First-principles data

Calculations on K2SrSnS4 (I-42m) with r2SCAN+D3(BJ) yield a calculated band gap of 2.90 eV. With r2SCAN+D3(BJ), we obtain for 2H-WS2 (P63/mmc) (-1% biaxial strain in the (0001) plane) an energy relative to the unstrained cell of 3.718 meV/atom and a mean in-plane stress, positive in tension of -3.252 GPa. Calculations on CdHg2Mn2O5 (R3m) with CHGNet 0.3.0 (machine-learned potential) yield a shear modulus (Hill average) of 13.19 GPa, a Young's modulus (Hill average) of 37.63 GPa, an elastic constant C11 of 104.1 GPa, an elastic constant C12 of 73.88 GPa, an elastic constant C13 of 73.14 GPa and an elastic constant C33 of 121.9 GPa. With DFT (PBEsol), we obtain for MgZnHgO3 (P2/m) (-2% uniaxial strain along [001]) (remark: doubtful: two programs disagree under PBEsol) a calculated band gap of 0.95 eV. With DFT (PBEsol), we obtain for TiPtAu (P4/nmm) (remark: without LO-TO splitting) a top optical phonon of 266 cm-1. Calculations on LaLiO2 (R-3m) with HSE06 hybrid DFT yield a calculated band gap of 4.55 eV. With RS-DDH, we obtain for wurtzite GaP (P63mc) (at 1.5 GPa) a calculated band gap of 2.14 eV. As measured, GaP (P63mc) has a band gap of 2.19 eV (nanostructure, film, 10 K, photoluminescence excitation). With r2SCAN meta-GGA, we obtain for hcp Ag (P63/mmc) (-2% biaxial strain in the (11-20) plane) (remark: doubtful: the k-mesh, or the interpolation on it, may be too coarse) a lattice constant a of 2.863 Å and a lattice constant c of 4.700 Å. Experimentally, unstrained Ag (P63/mmc) has a = 2.93, c = 4.79 Å (diffraction). With r2SCAN meta-GGA, we obtain for AlPt2Zn2Ga2 (R-3m) (on the lattice of MgPt2Zn2Ga2) a density of states within about 0.2 eV of the Fermi level of 0.308 states/eV per atom. Calculations on hexagonal close-packed elemental rubidium with r2SCAN meta-GGA yield a density of states within about 0.2 eV of the Fermi level of 0.828 states/eV per atom, a mean Fermi velocity of 7.983 10⁵ m/s and an energy relative to the bcc structure of 4.06 meV/atom. Calculations on CdInAsS (R3m) with r2SCAN meta-GGA yield an energy of formation of -0.59 eV/atom. Calculations on RbTaO3 (Cmmm) with HSE06 hybrid DFT yield a calculated smallest direct gap of 4.109 eV. Calculations on HfAuZn2 (Immm) with HSE06 hybrid DFT yield a density of states within about 0.4 eV of the Fermi level of 0.387 states/eV per atom and a highest zone-centre vibration of the computed cell of 200.9 cm⁻¹. With PET-OMat-S (machine-learned potential), we obtain for Cd2ZnHgTe4 (Pm) a bulk modulus of 36 GPa. With HISS, we obtain for Co2In3 (P-3m1) a net moment of 0.78 μB/atom. Calculations on MgScZnNi (F-43m) with DFT (PBEsol) yield a density of states within about 0.2 eV of the Fermi level of 0.637 states/eV per atom, a mean Fermi velocity of 5.080 10⁵ m/s, a shear modulus (Hill average) of 42.76 GPa, a Young's modulus (Hill average) of 110.8 GPa, an elastic constant C11 of 123.9 GPa and an elastic constant C12 of 73.43 GPa. With PBEsol+DMFT, we obtain for ZrFe4Pd (F-43m) a largest lasting moment of a d shell in the paramagnet of 1.626 μB, a largest instantaneous moment of a d shell of 2.296 μB and a mass enhancement of the quasiparticles of 3.728. With optB88-vdW, we obtain for Rh2CdIn (P4/mmm) an energy of formation of -0.27 eV/atom. Calculations on RbLaSnBr6 (P312) with DFT (PBEsol) yield an elastic constant C44 of 4.13 GPa, a Poisson's ratio (Hill average) of 0.351, a longitudinal speed of sound in a polycrystal of 1.934 km/s, a transverse speed of sound in a polycrystal of 0.926 km/s and an elastic Debye temperature of 90.16 K. With BEEF-vdW, we obtain for CoCuAl (I4mm) (-3.6% uniaxial strain along [110], other dimensions held) a density of states within about 0.2 eV of the Fermi level of 0.492 states/eV per atom, a mean Fermi velocity of 3.926 10⁵ m/s, a Drude plasma energy (mean over directions) of 4.508 eV, a resistivity times mean free path, ρλ (mean over directions) of 11.33 10⁻¹⁶ Ω m², an energy relative to the unstrained cell of 14.94 meV/atom and a uniaxial stress, positive in tension of -11.27 GPa. Calculations on ScIr2Ga2 (I4/mmm) with r2SCAN meta-GGA yield a density of states within about 0.2 eV of the Fermi level of 0.447 states/eV per atom, a shear modulus (Hill average) of 39.50 GPa, a Young's modulus (Hill average) of 109.4 GPa, an elastic constant C11 of 206.5 GPa, an elastic constant C12 of 138.9 GPa and an elastic constant C13 of 123.4 GPa. With r2SCAN meta-GGA, we obtain for FrCsTiCl6 (F-43m) a density of 3.606 g/cm³, a mean distance to the nearest neighbour of 2.654 Å, a lattice constant a of 10.43 Å, a mean distance from Fr to its 12 nearest neighbours of 3.697 Å and a mean distance from Cs to its 12 nearest neighbours of 3.697 Å. With r2SCAN meta-GGA, we obtain for WAlO4 (C2/m) (+1% biaxial strain in the (001) plane) a volume of 10.0 Å³/atom. As measured, unstrained WAlO4 (C2/m) has a volume of 9.78 Å³/atom (diffraction). With vdW-DF2, we obtain for HfMo2O8 (hafnium molybdate) (P-3m1) (-1.2% biaxial strain in the (0001) plane) a lowest optical phonon at the zone centre (negative if imaginary) of 37.36 cm⁻¹. With r2SCAN meta-GGA, we obtain for La5Lu3O12 (Pm) a mean electron mass of 0.82 m_e. With DFT (PBEsol), we obtain for LaCu4Ga (Cmmm) an energy of formation of -0.27 eV/atom. Calculations on Ta2PtAl3 (R-3m) with PET-MAD-S 1.6 (machine-learned potential) (remark: without LO-TO splitting) yield a top optical phonon of 536 cm-1. With PET-MAD-S 1.6 (machine-learned potential), we obtain for La2RhCuC (P4/mmm) a bulk modulus of 100 GPa. With DFT (PBEsol), we obtain for Mg2CdBN3 (P6_3/mmc) a volume of 13.7 Å³/atom. With DFT (PBEsol), we obtain for Ga2Al3As4N (R3m) a volume of 20.1 Å³/atom. With r2SCAN meta-GGA, we obtain for Mg3TlN (Pm-3m) a density of states within about 0.2 eV of the Fermi level of 0.265 states/eV per atom, a shear modulus (Hill average) of 48.90 GPa, a Young's modulus (Hill average) of 121.4 GPa, an elastic constant C11 of 122.2 GPa, an elastic constant C12 of 56.37 GPa and an elastic constant C44 of 63.75 GPa. Calculations on Zn2TiO4 (P-3m1) with CAM-B3LYP yield a calculated band gap of 7.92 eV. In the lab, Zn2TiO4 (cubic inverse spinel, Fd-3m) shows an optical gap of 3.56 eV (direct Tauc plot, phase assigned within multiphase powder, diffuse reflectance Tauc plot).